Computed values

formula; symmetry; system; theory; remark; calculated band-gap energy [eV]; expt.
ordered ZrTe₀.₅Se₁.₅; -; two-dimensional structure; HSE06 hybrid DFT; -; 0.34; -
rock-salt SrS(0 0 1) slab; Fm3̄m, No. 225; 11.8 Å thick layer; HSEsol; -; 3.28; bulk SrS (Fm-3m): band gap = 4.1 eV
Si(1 1 0) slab; -; hydrogen-terminated film, 17.4 Å thick; HSE06 hybrid DFT; -; 1.51; bulk Si (adamantine, Fd-3m): band gap = 1.12 eV (300 K)
berndtite (SnS₂); P3̄m1, No. 164; two-dimensional structure, 5-layer; r2SCAN+D3(BJ); -; 1.70; SnS2 (P-3m1): band gap = 2.27 eV (monolayer)
orthorhombic iron nickel boride FeNiB₂(0 1 0) slab; Pmn2₁, No. 31; 10.2 Å thick layer; revPBE; doubtful; 0.00; -
antiperovskite Ca₃NBi; -; -; GGA-PBE; -; 0.33; -
In2AlGaS6; R3; -; GW (G0W0 from PBE); -; 1.76; -
orthorhombic lutetium cobalt ruthenium boride Lu₂Co₅RuB₄; Cmmm, No. 65; -; GGA-PBE; -; 0.00; -
monoclinic ordered Sb₂Se₁.₅Te₁.₅(0 1 0) slab; C2/m, No. 12; 6.2 Å thick layer; GGA-PBEsol; doubtful: the gap is so narrow that the bands may be crossed or inverted; 0.03; bulk Sb2Se1.5Te1.5 (alloy): optical gap = 0.09 eV (optical properties)
trigonal calcium cadmium arsenide CaCd₂As₂(112̄0) slab; P3̄m1, No. 164; 4.5 Å thick layer; HSE06@PBE; -; 1.58; -
tetragonal Ru₂CoPtAl₄ intermetallic; P4/mmm, No. 123; -; r2SCAN meta-GGA; -; 0.00; -
Ga2TeS; -; sheet; PW91; -; 1.48; -
tetragonal ordered Sn₀.₅Ge₂.₅N₄; I4̄, No. 82; -; GGA-PBEsol; -; 1.32; -
vacancy-ordered double perovskite Cs₂SnCl₆(1 1 1) slab; -; 11.9 Å thick layer; HSE06@PBE; -; 4.18; bulk Cs2SnCl6 (vacancy-ordered double perovskite, Fm-3m): band gap = 3.9 eV
cubic Li₂AgSn intermetallic; F4̄3m, No. 216; (1 1 0)-oriented surface, 4.7 Å thick layer; GGA-PBEsol; -; 0.00; -
tetragonal lutetium scandium phosphide LuScP₂; P4/mmm, No. 123; -; GGA-PBEsol; -; 0.00; -
trigonal aluminum oxide Al₂O₃(0001) slab; P3₁21, No. 152; 11.0 Å thick layer; HSE06@PBE; -; 5.30; bulk Al2O3 (α, R-3c): band gap = 8.8 eV (300 K)
alpha-NaN₃(1 0 0) slab; -; 8.9 Å thick layer; HSE06@PBE; -; 5.41; -
ilmenite-type LiNbO₃; -; -; GW (G0W0 from PBE); -; 5.74; LiNbO3 (R3c): optical gap = 3.8 eV (single crystal, approximate, absorption edge at 330 nm)
rhombohedral C1 N1 Zr2(112̄0) slab; R3̄m, No. 166; 9.8 Å thick layer; GGA-PBE; -; 0.00; -
orthorhombic tungsten molybdenum germanide W₂MoGe₆; C222, No. 21; -; HSEsol; -; 0.00; -
orthorhombic InS(0 0 1) slab; -; 3.9 Å thick layer; GGA-PBEsol; -; 1.41; bulk InS (β, orthorhombic, Pnnm): band gap = 2.07 eV (indirect)
monoclinic Bi4 Ge1 Se8 Sn1; Cm, No. 8; -; PBE+D3(BJ); doubtful: the gap is so narrow that the bands may be crossed or inverted; 0.13; -
α-GeTe(112̄0) slab; -; 10.5 Å thick layer; GGA-PBE; -; 0.68; bulk GeTe (distorted rock salt, R3m): band gap = 0.6 eV
trigonal Na3 O9 Sb1 Ta2; P3̄m1, No. 164; -; GGA-PBE; -; 3.32; -
4H hexagonal Ag; -; -; RPBE; -; 0.00; Ag (Fm-3m): band gap = 0 eV (a metal, no gap)
Mg4Zn4Te5Se3; Pm; -; GGA-PBEsol; -; 1.06; -
monoclinic Al4 As1 P2 Sb1(0 1 0) slab; Cm, No. 8; 10.1 Å thick layer; GGA-PBE; -; 0.70; -
zinc-blende CdTe; F-43m; -; HSE06@PBE; -; 1.48; band gap = 1.56 eV (zincblende, 300 K)
HfSSe; P2/m; sheet, 2 layers; PBE0@PBE; -; 1.96; -
monoclinic copper indium aluminum oxide Cu₂InAlO₄(0 1 0) slab; C2/m, No. 12; 4.6 Å thick layer; vdW-DF-C09; -; 0.47; -
cubic ZnS(1 1 0) slab; -; 3.9 Å thick layer; GGA-PBE; -; 2.82; bulk ZnS (β, F-43m): band gap = 3.6 eV (0 K)